Calculated properties

compound & symmetry & system & theory & remark & result & experiment \\
\hline
Zr5B6H4 & R-3m & - & DFT-PBE & - & volume 10 Å³/atom & - \\
La3LiMnSb4 & I212121, no. 24 & - & DFT (r2SCAN) & - & volume 29 Å³/atom & - \\
Li3S4V & P-43m, no. 215 & - & DFT-PBE & - & theoretical band gap 1.9 eV & - \\
Tl2BrCl & Fm-3m & - & hybrid DFT (HSE06) & - & theoretical band gap 2.6 eV & - \\
As7Rb3 & P21, no. 4 & - & DFT (r2SCAN) & - & electronic permittivity by r2SCAN 5.32 & - \\
As4HfTa4 & I4/m, no. 87 & - & DFT (r2SCAN) & - & energy of formation -0.6 eV/atom & - \\
nickelous hydroxide & Cm, no. 8 & - & r2SCAN+U+rVV10 & - & volume 7 Å³/atom & Ni(OH)2 (P-3m1): volume 7.80 Å³/atom (293 K, diffraction) \\
Ga2GdPt2 & P4/nmm, no. 129 & - & DFT (r2SCAN) & - & theoretical band gap 0.0 eV & - \\
BiLaO2Te & I4mm, no. 107 & - & r2SCAN+D4 & - & density 8.00 g/cm³; energy above competing phases 42 meV/atom & - \\
ReOs6 & P63/m & - & DFT (r2SCAN) & - & shear modulus 273 GPa; Young's modulus 675 GPa & - \\
EuIr4Si2 & Cmmm, no. 65 & - & DFT (r2SCAN) & - & largest atomic moment 6.63 μB; magnetisation 0.69 T; size of the spin polarisation at Fermi level 49 %; lead of parallel spins over the best other order 6 meV per magnetic atom & - \\
K3CuS2 & R-3c & - & HSEsol & - & theoretical band gap 3.3 eV & - \\
FeLi3O4 & P2/c, no. 13 & double counting: following, kelvin: 600 & PBEsol+DMFT at 600 K & - & magnetic ions' share of the states at the poorer edge of the gap by DMFT, taken as 0 if there is no gap or a wide band sets it 28 % & - \\
CaCdF4 & P4/mmm & - & DFT (r2SCAN) & without LO-TO splitting & top optical phonon 400 cm-1 & - \\
MnBe2B2 & Immm & - & DFT (r2SCAN) & - & net moment 0.0 μB/atom & - \\
Ba2F6Zn & I4/mmm, no. 139 & - & r2SCAN+rVV10 & - & shear modulus 33 GPa; Young's modulus 86 GPa & - \\
thallium hexafluorogermanate & Fm-3m, no. 225 & - & r2SCAN+rVV10 & - & net moment 0.0 μB/atom & - \\
tetragonal thallium monosulfide & I4/mcm, no. 140 & - & HSEsol & - & theoretical least direct gap 1.33 eV; theoretical band gap with spin-orbit coupling 1.10 eV; density 7.70 g/cm³; energy above competing phases 8 meV/atom & band gap 0.9 eV, density 7.61 g/cm³ (tetragonal); TlS (TlS II, α-NaFeO2 type, R-3m): optical gap 1.0 eV (298 K, metastable high-pressure phase, measured at ambient pressure; approximate, ±0.1 eV, optical absorption) \\
Ca2KSb2 & I4/mmm, no. 139 & - & DFT (r2SCAN) & - & net moment 0.0 μB/atom & - \\
NaBiO2 & C2/c & - & hybrid DFT (HSE06) & - & theoretical least direct gap 2.19 eV; density 6.91 g/cm³; energy above competing phases -5 meV/atom & - \\
CoFeMnRh & F-43m, no. 216 & - & DFT (r2SCAN) & - & net moment 2.3 μB/atom & - \\
CaNiO3 & P-1, no. 2 & - & r2SCAN+U & - & net moment 0.0 μB/atom & - \\
Mn(OH)Cl & P63mc & - & r2SCAN+rVV10 & - & energy of formation -1.6 eV/atom & - \\
LaNaNiO6W & P21/m, no. 11 & - & r2SCAN+U & - & swelling with the Na, against the emptied crystal 3.6 %; mean voltage for removing all the Na 4.09 V; mean binding energy of the Na 4.09 eV per atom; energy above rivals with all the Na removed 91 meV per atom; mean voltage of taking out all its Na 4.09 V & - \\
barium disilicate & Cmc21, no. 36 & - & DFT-PBE & - & volume 16 Å³/atom & BaSi2O5 (Pnma): volume 15.05 Å³/atom (diffraction) \\
Al2Mn7 & P42/mnm, no. 136 & - & DFT (r2SCAN) & the magnetic order is undecided & largest atomic moment 3.75 μB; magnetisation 0.00 T; size of the spin polarisation at Fermi level 0.0 %; lead of parallel spins over the best other order -126 meV per magnetic atom & - \\
Hg3PbTe4 & I-42m, no. 121 & - & r2SCAN+rVV10 & - & density 7.26 g/cm³; energy above competing phases 110 meV/atom; cohesive energy 2.05 eV/atom & - \\
CaO6Ti2Y & Imm2, no. 44 & - & DFT (r2SCAN) & - & largest atomic moment 0.35 μB; magnetisation 0.10 T; size of the spin polarisation at Fermi level 89 %; lead of parallel spins over the best other order 15 meV per magnetic atom & - \\
Au2Pt3Sr & P6/mmm, no. 191 & - & DFT (r2SCAN) & - & density 15.06 g/cm³; cohesive energy 4.84 eV/atom; states at Fermi level 0.513 per eV per atom & - \\
AlGaHgTe4 & I-4, no. 82 & - & r2SCAN+rVV10 & - & net moment 0.0 μB/atom & - \\
Fe2AlO4 spinel & Fd-3m & - & DFT-PBE & - & volume 10 Å³/atom & - \\
Cs2ILaO6 & Fm-3m, no. 225 & gap: HSE06, wavelength: 589, thickness: 500 & r2SCAN+rVV10 with independent particles and HSE06's gap, where absorption reaches 1 per μm & by direct transitions alone, 0.59 eV above the indirect gap & photon energy at which absorption reaches 1 per μm 4.60 eV & - \\